Computed values

Formula; Space group; Method; Remark; Result; measured
EuPdH3; Pm-3m; PBE; -; formation energy -0.53 eV per atom; -
monoclinic Li₂IrO₄; P2/c; r2SCAN; -; "largest atomic moment 0.89 μB; magnetisation 0.00 T; lead of parallel spins over the best other order -240.1 meV per magnetic atom"; -
cubic TmNiSb; F4̄3m; HSE06; 4f levels left out; computed band gap 0.40 eV; band gap 0.26 eV (polycrystal, 97% dense, Arrhenius fit of the intrinsic resistivity above 750 K)
trigonal Rb₄Ni₂O₇; P3̄m1; r2SCAN; -; magnetic moment 0.00 μB per atom; -
trigonal LiAuF₆; P3̄1c; r2SCAN; -; computed least direct gap 2.54 eV; -
orthorhombic K₃Hg₁₁; Immm; r2SCAN; -; "density 9.36 g/cm³; energy above competing phases 9 meV/atom; cohesive energy 0.78 eV/atom; states at Fermi level 0.32 per eV per atom"; density 10.13 g/cm³ (α-La3Al11 type, X-ray density from lattice parameters)
orthorhombic IrSiAs; Pmn2₁; HSE06; -; computed band gap 0.32 eV; -
Mn2FeMoO6; P1; r2SCAN+U; -; "largest atomic moment 4.07 μB; magnetisation 0.63 T; lead of parallel spins over the best other order -95.9 meV per magnetic atom"; Mn2FeMoO6 (R3): ordered moment 3.8 μB (for Mn, 10 K, powder neutron diffraction)